F3HLu4O4 [No. 6] / DFT (PBEsol) (remark: doubtful) / hole mass (harmonic mean over directions): 2.364 m_e
AuBa2Cu [No. 160], in the Ba2CuZn lattice / DFT (PBEsol) / resistivity at 300 K: 28.4 μΩ cm
Ba2F2MgTe2 [No. 115] / HLE17 / mean electron mass: 0.40 electron masses
Bi3Cs3SSe3Te2 [No. 8] / DFT (r2SCAN) (remark: doubtful) / hole mass (harmonic mean over directions): 0.902 m_e
Ta5W [No. 123] / SevenNet-l3i5 (machine-learned potential) / volume: 17.9 Å³ per atom
BCl [No. 137] / HSE06+D3 (remark: without LO-TO splitting) / top optical phonon: 1390 cm⁻¹ [experimental value: highest zone-centre phonon = 1302 cm⁻¹ (Raman and infrared spectroscopy)]
SrMgPdGe2 [I-4m2] / DFT (r2SCAN) / theoretical band gap: 0.00 eV
spinel GeMg2O4 / HSE06+BSE / refractive index at 589 nm with excitons: 1.844 [experimental value: refractive index = 1.769 (powder, at 589 nm, grain immersion in white light)]
Ga2Al3P3Sb2 [R3m] / DFT (PBEsol) (remark: without LO-TO splitting) / top optical phonon: 429 cm⁻¹
NiRhTi2 [No. 123], in the Sc2RhNi lattice / hybrid DFT (HSE06) (remark: without LO-TO splitting) / top optical phonon: 249 cm⁻¹
Bi2Mg2Sr [No. 139], (001)-plane biaxial strain: +2% / hybrid DFT (HSE06) / volume: 32.0 Å³ per atom
Bi2Sn2TiZr [No. 99] / r2SCAN+D3(BJ)-ATM / density of states within about 0.2 eV of the Fermi level: 0.485 states/eV per atom
C15 Cr2Ti, (001)-plane biaxial strain: -3% / DFT (r2SCAN) / density of states within about 0.2 eV of the Fermi level: 0.492 states/eV per atom / energy relative to the unstrained cell: 23.75 meV/atom / mean in-plane stress, positive in tension: -9.863 GPa
HLaS2 [No. 11] / HISS (remark: doubtful) / hole mass (harmonic mean over directions): 0.673 m_e
La2SrSnO6 [R-3] / DFT (r2SCAN) / volume: 15.7 Å³ per atom
AgAsCu2Se4 [No. 121] / HISS (remark: doubtful) / theoretical band gap: 1.18 eV